PBE gives TaNb2N3 (P-6m2) (remark: doubtful: it includes the strain energy of another functional's geometry) a ΔEf of -1.15 eV per atom.
r2SCAN predicts that CdCu2 (I4/mmm) has a ΔEf of 0.06 eV per atom. Experimentally, CdCu2 (MgZn2 type (C14), P63/mmc) has a formation enthalpy of -6.4 kJ/mol (298 K).
PBE gives SnBiSbTe4 (I-4m2) a ΔEf of -0.10 eV per atom.
PET-OMat-S (machine-learned potential) gives CaMn3Te4 (P-3m1) (remark: not the ground state) a ΔEf of -0.47 eV per atom.
LDA gives Zr5SnN6 (C2/m) (remark: doubtful: it includes the strain energy of another functional's geometry) a ΔEf of -1.86 eV per atom.
PW91 gives Pd5Pb3 (Pbam) (remark: doubtful: it includes the strain energy of another functional's geometry) a ΔEf of -0.18 eV per atom.
TPSS gives SnO2 (tin dioxide) (P6_222) (remark: doubtful: it includes the strain energy of another functional's geometry) a ΔEf of -1.26 eV per atom. Experiment gives SnO2 (tetragonal, P42/mnm) a formation enthalpy of -580.7 kJ/mol (298 K).
LDA predicts that Al2B2N3P (P3m1) (remark: doubtful: it includes the strain energy of another functional's geometry) has a ΔEf of -0.70 eV per atom.
r2SCAN predicts that CdHg4ZnS6 (Cm) has a ΔEf of -0.45 eV per atom.
PBE predicts that ZrTiNbN3 (P3m1) (remark: doubtful: it includes the strain energy of another functional's geometry) has a ΔEf of -1.54 eV per atom.
r2SCAN predicts that TiWZrC2 (R3m) has a ΔEf of -0.69 eV per atom.
PBEsol gives HfSn2GeO8 (Cmm2) (remark: doubtful: it includes the strain energy of another functional's geometry) a ΔEf of -2.22 eV per atom.
PBEsol gives NbMo3N4 (P-6m2) (P-6m2 order with 12% unlike pairs) (remark: doubtful: it includes the strain energy of another functional's geometry) a ΔEf of -0.79 eV per atom.
LDA predicts that In2GaAl3P6 (P3m1) (remark: doubtful: it includes the strain energy of another functional's geometry) has a ΔEf of -0.40 eV per atom.
LDA predicts that CdHg3Zn2Te6 (P3m1) (remark: doubtful: it includes the strain energy of another functional's geometry) has a ΔEf of -0.19 eV per atom.
LDA gives GeBi2Ga2Te7 (P-3m1) (remark: doubtful: it includes the strain energy of another functional's geometry) a ΔEf of -0.10 eV per atom.
PBEsol predicts that RuGa2 (Fddd) has a ΔEf of -0.44 eV per atom. Measurements on RuGa2 (Fddd) find a formation enthalpy of -123 kJ/mol, or -0.4249 eV/atom (powder, high-temperature direct synthesis calorimetry).
r2SCAN gives ScZrPd4 (F-43m) (remark: doubtful: it includes the strain energy of another functional's geometry) a ΔEf of -0.59 eV per atom.
LDA gives WMoO6 (P21/m) (P21/m order with 0% unlike pairs) (remark: doubtful: it includes the strain energy of another functional's geometry) a ΔEf of -2.29 eV per atom.
PBE predicts that Ga4NP2As (R3m) has a ΔEf of -0.22 eV per atom.
PBE predicts that MoNbTe4 (P-6m2) (remark: doubtful: it includes the strain energy of another functional's geometry) has a ΔEf of -0.36 eV per atom.
PBEsol gives ordered Hf0.25Zr0.25Ti0.5O2 (Cm) a ΔEf of -3.34 eV per atom.
r2SCAN+rVV10 gives PdNiSi4 (R-3m) a ΔEf of -0.23 eV per atom.
vdW-DF2 gives SnPbGe2 (R3m) a ΔEf of 0.10 eV per atom.